Rb6Si2O7 (P21/c): calculated and measured properties

Volume: calculated: r2SCAN meta-GGA 19.1 Å³/atom | measured: 18.53 Å³/atom (diffraction)